C18H15BrF3NO (P1): theory against experiment

### Volume
| source | value | notes |
|---|---|---|
| expt. | 10.73 Å³/atom | 233 K, diffraction |
| SevenNet-l3i5+D3(BJ) (machine-learned potential) | 10.19 Å³/atom | calculated |
| DFT (LDA) | 9.496 Å³/atom | calculated |
| r2SCAN+D3(BJ) | 10.22 Å³/atom | calculated |
| r2SCAN+rVV10 | 10.08 Å³/atom | calculated |